| crystal | symmetry | system | expt. | theory | result |
|---|---|---|---|---|---|
| YGaAlN3 | Imm2 | +2.4% biaxial strain in the (001) plane | - | DFT-PBEsol | cell parameter a 3.150 Å; b-axis length 4.696 Å; lattice parameter c 9.143 Å; theoretical density 5.590 g/cm^3; average nearest-neighbor distance ⟨d<sub>NN</sub>⟩ 2.107 Å; shortest Y–neighbor distance in the first coordination shell 2.313 Å |
| LaY<sub>2</sub>LuO<sub>6</sub> | P3m1 | ε_[0001] = +3%, uniaxial | - | DFT-PBE | cell parameter a 3.691 Å; lattice parameter c 12.21 Å; theoretical density 6.774 g/cm^3; average nearest-neighbor distance ⟨d<sub>NN</sub>⟩ 2.302 Å; shortest La–neighbor distance in the first coordination shell 2.283 Å; longest La–X distance (X = first-shell neighbor) 2.675 Å |
| Pb<sub>2</sub>HfTiO<sub>6</sub> | Pmm2 | - | - | DFT-PBEsol | cell parameter a 4.019 Å; b-axis length 7.936 Å; lattice parameter c 4.195 Å; theoretical density 9.143 g/cm^3; average nearest-neighbor distance ⟨d<sub>NN</sub>⟩ 2.039 Å; shortest Hf–neighbor distance in the first coordination shell 1.982 Å |
| GeSi<sub>7</sub> | Amm2 | - | - | DFT-PBEsol | cell parameter a 3.863 Å; b-axis length 7.724 Å; lattice parameter c 10.91 Å; theoretical density 2.746 g/cm^3; average nearest-neighbor distance ⟨d<sub>NN</sub>⟩ 2.357 Å; shortest Si–neighbor distance in the first coordination shell 2.348 Å |
| CuGeO<sub>2</sub> | P4/nmm | at p = 7.5 GPa | - | DFT-PBE | cell parameter a 3.721 Å; lattice parameter c 7.769 Å; theoretical density 5.191 g/cm^3; average nearest-neighbor distance ⟨d<sub>NN</sub>⟩ 2.013 Å; shortest Cu–neighbor distance in the first coordination shell 1.940 Å; longest Cu–X distance (X = first-shell neighbor) 1.940 Å |
| fluorite-type nickel disilicide | - | ε_[111] = +1%, uniaxial | unstrained NiSi2 (Fm-3m): density 4.83 g/cm³; unstrained NiSi2 (cubic, Fm-3m): a = 5.416 Å | DFT-PBE | cell parameter a 5.451 Å; theoretical density 4.710 g/cm^3; average nearest-neighbor distance ⟨d<sub>NN</sub>⟩ 2.357 Å; shortest Si–neighbor distance in the first coordination shell 2.357 Å; longest Si–X distance (X = first-shell neighbor) 2.371 Å; average Poisson strain -0.271 % |
| La<sub>2</sub>MnPdSi<sub>2</sub> | P2<sub>1</sub>/c | - | - | DFT-PBE | cell parameter a 10.98 Å; b-axis length 5.929 Å; lattice parameter c 7.927 Å; angle β between the conventional lattice vectors a and c 91.30 deg |
| Sr<sub>2</sub>GaNbO<sub>6</sub> | P4/mmm | - | - | DFT-PBEsol | cell parameter a 3.949 Å; lattice parameter c 7.935 Å; theoretical density 5.822 g/cm^3; average nearest-neighbor distance ⟨d<sub>NN</sub>⟩ 2.095 Å; shortest O–neighbor distance in the first coordination shell 1.943 Å; longest O–X distance (X = first-shell neighbor) 2.024 Å |
| CoAuGeSi | Pmn2<sub>1</sub> | ε<sub>biax</sub> = -1.2% in the (010) plane | - | DFT-PBEsol | cell parameter a 3.528 Å; b-axis length 5.558 Å; lattice parameter c 5.908 Å; theoretical density 10.22 g/cm^3; average nearest-neighbor distance ⟨d<sub>NN</sub>⟩ 2.365 Å; shortest Au–neighbor distance in the first coordination shell 2.364 Å |
| Y<sub>2</sub>S<sub>2</sub>Te | I4/mmm | at p = 2 GPa | - | DFT-PBEsol | cell parameter a 4.344 Å; lattice parameter c 13.24 Å; theoretical density 4.911 g/cm^3; average nearest-neighbor distance ⟨d<sub>NN</sub>⟩ 2.807 Å; average distance from the Y site to its 4 nearest neighbors 2.611 Å |
| MoRu<sub>3</sub> | Imm2 | - | - | DFT-PBEsol | cell parameter a 2.718 Å; b-axis length 8.607 Å; lattice parameter c 4.706 Å; theoretical density 12.04 g/cm^3; average nearest-neighbor distance ⟨d<sub>NN</sub>⟩ 2.645 Å; shortest Ru–neighbor distance in the first coordination shell 2.642 Å |
| Sr<sub>2</sub>ZrTiO<sub>6</sub> | Amm2 | at p = 2 GPa | - | DFT-PBEsol | cell parameter a 7.916 Å; b-axis length 5.704 Å; lattice parameter c 5.756 Å; theoretical density 5.243 g/cm^3; average nearest-neighbor distance ⟨d<sub>NN</sub>⟩ 2.060 Å |
| FeNiGe<sub>2</sub> | Pmc2<sub>1</sub> | ε<sub>biax</sub> = -1.5% in the (001) plane | - | DFT-PBE | cell parameter a 3.224 Å; b-axis length 5.943 Å; lattice parameter c 5.610 Å; theoretical density 8.026 g/cm^3; average nearest-neighbor distance ⟨d<sub>NN</sub>⟩ 2.358 Å; shortest Ge–neighbor distance in the first coordination shell 2.353 Å |
| TaWSe<sub>2</sub>Te<sub>2</sub> | P-6m2 | - | - | rev-vdW-DF2 | cell parameter a 3.487 Å; lattice parameter c 13.48 Å; theoretical density 9.101 g/cm^3; average nearest-neighbor distance ⟨d<sub>NN</sub>⟩ 2.673 Å |
| Ni<sub>8</sub>CO | P4/mmm | ε_[001] = +3%, uniaxial | - | DFT-PBEsol | cell parameter a 3.673 Å; lattice parameter c 7.604 Å; theoretical density 8.053 g/cm^3; average nearest-neighbor distance ⟨d<sub>NN</sub>⟩ 1.985 Å; shortest C–neighbor distance in the first coordination shell 1.821 Å; longest C–X distance (X = first-shell neighbor) 1.837 Å |
| Sc<sub>2</sub>InAl<sub>2</sub>N<sub>5</sub> | Imm2 | ordered Imm2 structure with 68% unlike-atom pairs | - | DFT-r2SCAN | cell parameter a 3.076 Å; b-axis length 4.436 Å; lattice parameter c 15.44 Å; theoretical density 5.184 g/cm^3; average nearest-neighbor distance ⟨d<sub>NN</sub>⟩ 2.124 Å |
| Co2NiB | Pnma | - | - | DFT-PBE | cell parameter a 5.215 Å; b-axis length 6.604 Å; lattice parameter c 4.350 Å |
| Mn2CuAuIn8 | P422 | -1% uniaxial strain along [110] | - | DFT-PBE | cell parameter a 6.745 Å; lattice parameter c 5.616 Å; theoretical density 8.376 g/cm^3; average nearest-neighbor distance ⟨d<sub>NN</sub>⟩ 2.823 Å; shortest Mn–neighbor distance in the first coordination shell 2.808 Å; longest Mn–X distance (X = first-shell neighbor) 2.925 Å |
| Li6SbBi | R-3m | +0.5% biaxial strain in the (0001) plane | - | DFT-r2SCAN | cell parameter a 4.696 Å; lattice parameter c 22.88 Å; theoretical density 4.245 g/cm^3; average nearest-neighbor distance ⟨d<sub>NN</sub>⟩ 2.840 Å; (0001) out-of-plane strain 0.012 % |
| alpha-MoB2 | P6/mmm | - | a = 3.039, c = 3.055 Å (diffraction), density 7.78 g/cm³ (AlB2 type, X-ray density) | DFT-PBEsol | cell parameter a 3.017 Å; lattice parameter c 3.283 Å; theoretical density 7.546 g/cm^3; average nearest-neighbor distance ⟨d<sub>NN</sub>⟩ 1.959 Å; shortest B–neighbor distance in the first coordination shell 1.742 Å; longest B–X distance (X = first-shell neighbor) 1.742 Å |
| barium yttrium tantalate | P4/mmm | ε_[110] = +2%, uniaxial | - | DFT-PBEsol | cell parameter a 6.009 Å; lattice parameter c 4.197 Å; theoretical density 7.020 g/cm^3; average nearest-neighbor distance ⟨d<sub>NN</sub>⟩ 2.209 Å; shortest Y–neighbor distance in the first coordination shell 2.099 Å; longest Y–X distance (X = first-shell neighbor) 2.311 Å |
| Sb2S3 | Pnma | +1.5% uniaxial strain along [010] | Sb2S3 (Pnma): a = 11.314, b = 3.837, c = 11.234 Å (X-ray diffraction, on the paper's own axes); unstrained Sb2S3 (stibnite, Pnma): density 4.63 g/cm³ (specific gravity of mineral) | PBE+D3(BJ) | cell parameter a 11.13 Å; b-axis length 3.903 Å; lattice parameter c 10.86 Å; theoretical density 4.782 g/cm^3; average nearest-neighbor distance ⟨d<sub>NN</sub>⟩ 2.546 Å; shortest S–neighbor distance in the first coordination shell 2.500 Å |
| cesium lead bromide | I4/mcm | - | CsPbBr3 (orthorhombic, Pnma): density 4.86 g/cm³ | DFT (LDA) | cell parameter a 7.940 Å; lattice parameter c 11.78 Å; theoretical density 5.184 g/cm^3; average nearest-neighbor distance ⟨d<sub>NN</sub>⟩ 3.054 Å; minimum pair distance r<sub>min</sub> around Pb sites 2.923 Å |
| SnGe9 | Imm2 | - | - | DFT-r2SCAN | cell parameter a 4.077 Å; b-axis length 20.39 Å; lattice parameter c 5.764 Å; theoretical density 5.353 g/cm^3; average nearest-neighbor distance ⟨d<sub>NN</sub>⟩ 2.473 Å; shortest Sn–neighbor distance in the first coordination shell 2.592 Å |